DFT results

With LDA, we obtain for hexagonal Mn-Co compound MnCo [#187] (uniaxial [0001] strain of +3%) a density of states within about 0.2 eV of the Fermi level of 1.305 states/eV per atom, a mean Fermi velocity of 3.271 10⁵ m/s, an energy relative to the unstrained cell of 14.59 meV/atom and a uniaxial stress, positive in tension of 15.58 GPa. Calculations on trigonal Mo-Ta-Co compound MoTa3Co8 [#156] with MS2 (remark: doubtful: it includes the strain energy of another functional's geometry) yield a formation energy of -0.1 eV/atom. With AM05, we obtain for orthorhombic TaWMo2P4 (tantalum tungsten molybdenum phosphide) [#38] a density of states within about 0.2 eV of the Fermi level of 0.381 states/eV per atom. With r²SCAN+rVV10, we obtain for tetragonal PbGe3 (lead germanide) [#115] (remark: without LO-TO splitting) a highest zone-center phonon frequency of 248 cm-1. With PBEsol, we obtain for hexagonal Ba3SeTe2 [#187] a lowest optical phonon at the zone centre (negative if imaginary) of 43.27 cm⁻¹ and a mean electronic relative permittivity of 6.074. Calculations on monoclinic Zr2TiSnS8 (zirconium titanium tin sulfide) [#12] ((100)-plane biaxial strain: +2.4%, cell clamped out of plane) with PET-MAD-S 1.6 (machine-learned potential) yield an energy relative to the unstrained cell of 8.196 meV/atom and a mean in-plane stress, positive in tension of 2.284 GPa. Calculations on cubic HfIn3N4 (hafnium indium nitride) [#221] (same cell size and shape as HfTi3N4) with PBEsol yield a bulk modulus of 478 GPa. Calculations on In2BSbAs2 [Imm2] with PET-OMat-S (machine-learned potential) yield an elastic Debye temperature of 271.9 K. Experiment gives SiC (3-layer polytype, F-43m) at ambient pressure a highest zone-centre phonon of 795 cm⁻¹ (Raman). With PBE, we obtain for 4H-carborundum (under 9 GPa) (remark: without LO-TO splitting) a highest zone-center phonon frequency of 933 cm-1. Calculations on trigonal ordered Zr0.5Ti0.5S2 [#164] (+1% (0001) biaxial strain) with PBE+D3(BJ) yield a lattice constant a of 3.543 Å, a lattice constant c of 11.15 Å, a density of 3.662 g/cm³, a mean distance to the nearest neighbour of 2.494 Å, a shortest distance from Zr to its first shell of neighbours of 2.537 Å and a longest distance from Zr to its first shell of neighbours of 2.537 Å. With HSE06, we obtain for ZrSi3O8 [P3m1] (on the lattice of TiSi3O8) a theoretical band gap of 6.1 eV. Calculations on trigonal W3MoSe5Te3 [#156] with PET-OMat-S (machine-learned potential) (remark: doubtful: it includes the strain energy of another functional's geometry) yield a formation energy of -0.4 eV/atom.